Simulation summary

When orthorhombic Sn₂GeSiO₈ (Cmm2, no. 35) (+2% (001) biaxial strain) is calculated with GW (G0W0 from PBE), the calculated band gap is 2.51 eV.
We ran PBE+U on cubic CdO (cadmium monoxide) (Fm3̄m, no. 225) and found that its bulk modulus is 140 GPa. As measured, CdO (Fm-3m) has a bulk modulus of 148 GPa (halite, static compression).
We ran PBE+D3(BJ)-ATM on trigonal Al₂PAs (P3m1, no. 156) (-4.5% (112̄0) biaxial strain) and found that its mean electronic relative permittivity is 8.891 and its long-wavelength refractive index (mean over directions) is 2.982.
We ran GGA-PBEsol on hexagonal Ru₄GeSn (P6̄m2, no. 187) and found that its formation energy is 0.19 eV per atom.
When tetragonal Al₃YLa₂O₉ (P4/mmm, no. 123) (+1.5% (001) biaxial strain, out-of-plane dimension fixed) is calculated with GGA-PBEsol (remark: doubtful), the hole mass (harmonic mean over directions) is 0.909 m_e.
We ran GGA-PBEsol on rhombohedral Ir₃Zr₂Li₃B (R3m, no. 160) and found that its lattice constant a is 5.686 Å, its lattice constant c is 13.27 Å, its density is 10.60 g/cm³, its mean distance to the nearest neighbour is 2.223 Å, its shortest distance from Zr to its first shell of neighbours is 2.634 Å and its longest distance from Zr to its first shell of neighbours is 2.921 Å.
When orthorhombic Cu₂PbBaO₄ (Amm2, no. 38) is calculated with GGA-PBEsol, the density of states within about 0.2 eV of the Fermi level is 0.188 states/eV per atom.
We ran GFN1-xTB (tight binding) on hexagonal Ga₃PAs₂ (P6₃mc, no. 186) (-0.8% (101̄0) biaxial strain) and found that its volume is 23.2 Å³ per atom.
When hexagonal NiC₆ (P6/mmm, no. 191) is calculated with GGA-PBEsol, the density is 3.805 g/cm³, the mean distance to the nearest neighbour is 1.549 Å, the lattice constant a is 4.322 Å, the lattice constant c is 3.528 Å and the mean distance from the Ni site to its 12 nearest neighbours is 2.282 Å.
We ran GGA-PBE on Bi2Sb2S3Te3 (Cm) and found that its calculated smallest direct gap is 0.569 eV.
We ran HSE06@PBE on tetragonal BaClBr (P4/nmm, no. 129) and found that its calculated band gap is 5.55 eV.
We ran GGA-PBEsol on CaCu5 (P6/mmm) and found that its volume is 14.5 Å³ per atom.
When trigonal Ti₂WTaN₄ (P3m1, no. 156) (uniaxial [0001] strain of +0.8%) is calculated with GGA-PBEsol, the volume is 10.0 Å³ per atom.
We ran GGA-PBEsol on trigonal CdMgSeTe (P3m1, no. 156) (remark: doubtful) and found that its mean electronic relative permittivity is 6.691 and its long-wavelength refractive index (mean over directions) is 2.587.
We ran DFT-LDA on Fe3Zn (Fm-3m) (at 5 GPa) and found that its density of states within about 0.2 eV of the Fermi level is 1.069 states/eV per atom, its mean Fermi velocity is 1.960 10⁵ m/s, its spin polarisation near the Fermi level is -57.70 % and its largest spin moment on one atom is 2.243 μB.
We ran PET-OMat-S (machine-learned potential) on hexagonal ZrN (zirconium(III) nitride) (P6₃/mmc, no. 194) and found that its elastic constant C44 is 112.6 GPa, its Poisson's ratio (Hill average) is 0.249, its longitudinal speed of sound in a polycrystal is 7.602 km/s, its transverse speed of sound in a polycrystal is 4.394 km/s and its elastic Debye temperature is 631.7 K. In the lab, ZrN (Fm-3m) shows a Poisson's ratio of 0.25 and a Debye temperature of 515 K (calorimetric, heat capacity).
When orthorhombic Co₂Fe₃Ti (Cmmm, no. 65) (-3% (010) biaxial strain) is calculated with EAM (force field), the volume is 11.7 Å³ per atom.
When α-MoSi2 (I4/mmm) is calculated with PET-MAD-S 1.6 (machine-learned potential), the bulk modulus is 187 GPa. As measured, it has a bulk modulus of 188.7 GPa (tetragonal, 298 K, about 95% dense, 5.966 g/cc).
When 6H-zinc monosulfide is calculated with GGA-PBE, the volume is 20.2 Å³ per atom. Experiment gives ZnS (4-layer polytype, P63mc) a volume of 19.81 Å³/atom (diffraction).
When NaCl-type terbium monoarsenide is calculated with GGA-PBEsol, the net magnetic moment is 2.99 μB per atom.
When a sheet of ZrPtSe2Te2 is calculated with HSEsol (remark: doubtful: the step to a band edge, which was taken from another method's bands, may not hold here), the ionization potential is 4.67 eV.
We ran GGA-PBEsol on cubic perovskite barium metatitanate and found that its shear modulus (Hill average) is 116.5 GPa, its Young's modulus (Hill average) is 287.3 GPa, its elastic constant C11 is 315.1 GPa, its elastic constant C12 is 110.9 GPa and its elastic constant C44 is 127.3 GPa. In experiments on BaTiO3 (Pm-3m), the Young's modulus is 120 GPa (cubic, ceramic, above Tc), the C11 is 214 GPa (cubic), the C12 is 140 GPa (cubic) and the C44 is 119 GPa (cubic). In experiments on BaTiO3 (tetragonal, P4mm), the shear modulus is 67 GPa (polycrystal, 293 K).
When rhombohedral ZrAl₂CaO₆ (R32, no. 155) is calculated with SCAN (remark: doubtful: it includes the strain energy of another functional's geometry), the formation energy is -3.45 eV per atom.
We ran PET-OMAD-S (machine-learned potential) on monoclinic AlGa₄InP₆ (Cm, no. 8) and found that its volume is 21.0 Å³ per atom.
We ran GGA-PBE on HfZrRe2Si2 (Amm2) (-0.75% uniaxial strain along [100]) and found that its lattice constant a is 6.784 Å, its lattice constant b is 12.12 Å, its lattice constant c is 6.994 Å, its density is 12.10 g/cm³, its mean distance to the nearest neighbour is 2.590 Å and its shortest distance from Zr to its first shell of neighbours is 2.719 Å.
When tetragonal InZr₂N₂ (I4/mmm, no. 139) (under 2 GPa) is calculated with GGA-PBEsol, the volume is 15.8 Å³ per atom.
We ran MACE-MPA-0 (machine-learned potential) on tetragonal VHfO₄ (I4₁md, no. 109) and found that its lowest optical phonon at the zone centre (negative if imaginary) is 89.53 cm⁻¹.
When orthorhombic Ta₃N₅ (tritantalum pentanitride) (Cmcm, no. 63) (-3.6% (001) biaxial strain) is calculated with HSE06@PBE, the calculated smallest direct gap is 2.661 eV.
We ran PET-OMat-S+D3(BJ) (machine-learned potential) on monoclinic In₃P₂As (Cc, no. 9) (uniaxial [001] strain of +1%) and found that its volume is 26.6 Å³ per atom.
When rhombohedral WTiLi₂O₆ (R3, no. 146) is calculated with LDA+U (remark: doubtful), the mean electron effective mass is 1.37 electron masses.
We ran PET-MAD-S 1.6 (machine-learned potential) on cubic Hg₃NF₃ (Pm3̄m, no. 221) and found that its bulk modulus is 95 GPa.
We ran MS2 on tetragonal Mn₂AsCl (P4mm, no. 99) and found that its net magnetic moment is 0.00 μB per atom.